crystal	symmetry	system	lab value	theory	remark	result
SnO$_2$	P4$_2$/nmc	-	SnO2 (P42/mnm): volume = 11.91 Å³/atom (diffraction)	rigid-ion Morse (force field)	-	cell volume per atom 11.8 Å3/atom
TaCo$_4$Al$_5$	P4/mmm	-	-	r²SCAN	-	mass density 7.453 g/cm³; average nearest-neighbor distance ⟨d$_{NN}$⟩ 2.484 Å; length of lattice vector a 2.828 Å; unit cell dimension c 15.37 Å; mean bond length between the Co site and its 8 nearest neighbours 2.448 Å
Ga5PAsSb3	R3m	-	-	BEEF-vdW	-	calculated bandgap 0.00 eV
CuInS$_2$	P3m1	-	CuInS2 (chalcopyrite, I-42d): thermal conductivity = 0.037 W/(cm K), or 3.7 W/(m K)	PBEsol	doubtful	lattice thermal conductivity parallel to c (300 K) 4.211 W m⁻¹ K⁻¹
VPt2Ag	P4/mmm	-	-	HISS	without LO-TO splitting	highest phonon wavenumber at q = 0 (without LO–TO splitting) 301 cm^-1
Cs$_2$HgGeCl$_6$	Fm$\bar{3}$m	-	-	PBEsol	-	ε$_s$ 25.2
Lu2SbTe	C2/m	-	-	HSE06	-	cell volume per atom 27.9 Å3/atom
LaIr2SiAs	I4mm	-	-	r²SCAN+SOC	-	heat of formation -0.94 eV/atom
ordered Mg$_{0.75}$Zn$_{0.25}$O	P4/mmm	-1.5% uniaxial strain along [100]	-	B1WC	-	calculated bandgap 4.20 eV
TiGeO$_4$	I$\bar{4}$m2	-2% biaxial strain in the (001) plane	-	r²SCAN	without LO-TO splitting	highest phonon wavenumber at q = 0 (without LO–TO splitting) 819 cm^-1
Rb2CsNbO4	I-42m	-	-	HSE06	-	bulk modulus B$_0$ 27 GPa
RhAl$_3$S$_6$	R$\bar{3}$	+1.6% uniaxial strain along [0001], other dimensions held	-	r²SCAN	-	lowest ω$_{opt}$(Γ) (< 0 if imaginary) 154.2 cm^-1; average high-frequency dielectric constant 9.619; n$_∞$ (orientational average) 3.102
ScAl$_2$N$_3$	P$\bar{6}$m2	-	-	HSE06	-	calculated direct band gap 3.723 eV
Ti3Nb3W2Al4	I4/mmm	-	-	MACE-MPA-0 (machine-learned potential)	-	arithmetic mean of the Voigt and Reuss shear moduli 59.44 GPa; Young's modulus (Voigt–Reuss–Hill average) 159.6 GPa; max. Γ phonon freq. (computed cell) 304.4 cm^-1; E$_{mix}$ (ref. Ti$_3$WAl$_2$ and Nb$_3$WAl$_2$, both P4/mmm) -14.39 meV/atom; ν$_H$ 0.343; longitudinal wave speed c$_L$ in a polycrystal 5.753 km s⁻¹
NbNi$_2$	Immm	+2.4% biaxial strain in the (001) plane	-	LDA+SOC	-	electronic DOS in a window of about ±0.2 eV centered on the Fermi energy 0.745 states/eV per atom; average electron speed at the Fermi level 3.497 10⁵ m/s
AgBSe$_2$	I$\bar{4}$2d	-	-	PET-OMAD-S (machine-learned potential)	without LO-TO splitting	highest phonon wavenumber at q = 0 (without LO–TO splitting) 572 cm^-1